According to BEEF-vdW, In2Au2Sb (P3m1) (at 1 GPa) has an electronic density of states near the Fermi level (within about 0.2 eV) of 0.434 states/eV per atom.
At the hybrid DFT (HSE06) level, Al2HgAgO4 (P-6m2) (on the lattice of AgAuAl2O4) shows a calculated Eg of 0.00 eV.
At the DFT (LDA) level, manganese monogermanide (Pm-3m) shows an atomic volume of 11.8 Å³ per atom.
According to DFT-PBEsol, Tl2TeO2F4 (I4/m) has an atomic volume of 17.7 Å³ per atom.
At the DFT-PBEsol level, Cd3Ir4Si (I4/mmm) shows a heat of formation of 0.08 eV atom⁻¹.
According to evGW0@r2SCAN, zinc hexafluorotitanate (Fm-3m) (at 12 GPa) has a calculated Eg of 10.14 eV.
At the DFT-PBEsol level, rock-salt cadmium oxide (-0.8% biaxial strain in the (001) plane) shows an atomic volume of 12.8 Å³ per atom. In the lab, unstrained CdO (Fm-3m) shows a volume of 12.95 Å³/atom (diffraction).
According to r2SCAN+D4, C6H8F4Hg2N2 (P-1) has a minimum optical phonon frequency ω_min at the Γ point (imaginary modes negative) of 40.94 cm-1, an average high-frequency dielectric constant of 3.100 and an isotropically averaged refractive index n(λ → ∞) of 1.761.
According to PET-OMat-S (machine-learned potential), PtFe2 (P-3m1) has an atomic volume of 13.5 Å³ per atom.
At the BEEF-vdW level, RhScBaO6 (P-31c) shows an electronic density of states near the Fermi level (within about 0.4 eV) of 0.644 states/eV per atom and a max. atomic spin moment ms of 0.927 μB.
According to DFT (r2SCAN), Mg3Y3RhCuZn (P-62c) (+3.38% shear strain between [1-100] and [11-20]) has an electronic density of states near the Fermi level (within about 0.4 eV) of 0.677 states/eV per atom, a total energy per atom referenced to zero strain of 1.823 meV/atom and a shear stress of 0.832 GPa.
At the DFT-PBEsol level, cubic double perovskite strontium nickel tungstate shows a max. atomic spin moment ms of 1.606 μB. Experiment gives Sr2NiWO6 (tetragonal B-site ordered double perovskite, I4/m) an ordered moment of 1.9 μB (for Ni, 1.5 K, neutron powder diffraction).
According to DFT-PBEsol, Mg4RbPAs2 (P4/mmm) (on the lattice of CsMg4PAs2) has a single-crystal elastic constant C33 of 36.08 GPa, a single-crystal elastic constant C44 of 4.32 GPa and a νH of 0.264.
At the DFT (r2SCAN) level, NiHfGeSi (P4/nmm) shows a D_calc of 9.183 g/cm3, an avg. NN distance rNN of 2.506 Å, a cell parameter a of 3.749 Å, a c-axis lattice parameter of 8.696 Å and a mean distance between the nickel site and the 12 closest atoms of 2.607 Å.
According to hybrid DFT (HSE06), Pb2FeC6P6 (P-3) has a calculated Eg of 1.46 eV.
At the DFT (r2SCAN) level, Bi4Pd4TiHf2 (Pm) shows a heat of formation of -0.40 eV atom⁻¹.
According to DFT-PBEsol, InZnAsSe (R3m) has a bulk modulus B0 of 58 GPa.
At the MACE-MPA-0 (machine-learned potential) level, Ga4Mn (Im-3m) shows a heat of formation of -0.21 eV atom⁻¹.
At the DFT (LDA) level, Zn2UGe2 (I4/mmm) (remark: doubtful: it includes the strain energy of another functional's geometry) shows a heat of formation of -0.03 eV atom⁻¹.
According to DFT (r2SCAN), copper molybdate (Cmcm) has a heat of formation of -1.64 eV atom⁻¹. In experiments on CuMoO4 (P-1), the formation enthalpy is -225 kcal/mol (298 K).
At the DFT (LDA) level, In3Ru2Mn (P4/mmm) shows a heat of formation of 0.15 eV atom⁻¹.
According to r2SCAN+D3(BJ), C2H6Hg2O6Te2 (C2/c) (at 6 GPa) has an electron effective mass m* of 0.65 m_0.
At the DFT (r2SCAN) level, In2NiPd3Au2 (Amm2) shows an atomic volume of 16.2 Å³ per atom.
According to BEEF-vdW, In2Cu2Mg3 (R-3m) has a heat of formation of -0.04 eV atom⁻¹.
According to DFT (r2SCAN), Sn4Ag3AuBa2 (P-4m2) has an electronic density of states near the Fermi level (within about 0.2 eV) of 0.486 states/eV per atom.
At the hybrid DFT (HSE06) level, Ag2InBi3 (Amm2) shows an electronic density of states near the Fermi level (within about 0.2 eV) of 0.329 states/eV per atom.
According to DFT (LDA), PdUAs2 (P4/nmm) has an electronic density of states near the Fermi level (within about 0.2 eV) of 1.602 states/eV per atom, a spin polarisation near the Fermi level of 75.97 % and a max. atomic spin moment ms of 1.147 μB. In experiments on it, the ordered moment is 1.69 μB (for U, 8.7 K, neutron diffraction).
According to TASK, C4F6 (R-3m) (at 4.5 GPa) (remark: doubtful) has an orientationally averaged effective hole mass (harmonic average) of 8.365 m_0.
According to AM05, ZnPt4Fe (P4/mmm) (-3% biaxial strain in the (001) plane) has an electronic density of states near the Fermi level (within about 0.2 eV) of 0.603 states/eV per atom, a spin polarisation near the Fermi level of -14.51 % and a max. atomic spin moment ms of 2.870 μB.
According to DFT (r2SCAN), MgSr4S5 (I4/mmm) has a bulk modulus B0 of 54 GPa.
At the DFT-PBEsol level, KAg2PCl6 (R3) shows an electron effective mass m* of 1.20 m_0.
At the MACE-MPA-0 (machine-learned potential) level, SrSnTeO6 (P312) shows a heat of formation of -1.98 eV atom⁻¹.